DFT results

We ran PET-OMAD-S (machine-learned potential) on hexagonal Zr4AlCd [P-6m2, hexagonal] and found that its C44 is 37.31 GPa, its Poisson's ratio (Voigt–Reuss–Hill average) is 0.323, its polycrystalline longitudinal sound velocity is 4.687 km s⁻¹, its transverse elastic wave velocity in the polycrystal is 2.395 km s⁻¹ and its Debye temperature derived from elastic moduli is 291.1 K.
We ran LDA on TiNb3C2N2 [P3m1] and found that its D(E) averaged from about 0.4 eV below to about 0.4 eV above EF is 0.528 states/eV per atom.
We ran GGA-PBE on cubic GeTe [Fm-3m, cubic] and found that its arithmetic mean of the Voigt and Reuss shear moduli is 40.72 GPa, its Hill Young's modulus EH is 95.21 GPa, its C11 is 143.9 GPa, its C12 is -0.05 GPa and its C44 is 27.27 GPa. When GeTe (R3m) is measured, the shear modulus is 23.4 GPa (ultrasonic pulse-echo time of flight). When GeTe (rhombohedral, R3m) is measured, the Young's modulus is 58.5 GPa (ceramic, 300 K, derived from ultrasonic sound velocities).
When monoclinic ordered In0.375Ga0.5Al0.125As [Pm, monoclinic] (ε_biax = -2% in the (001) plane) is calculated with GGA-PBE, the atomic volume is 25.1 Å3/atom.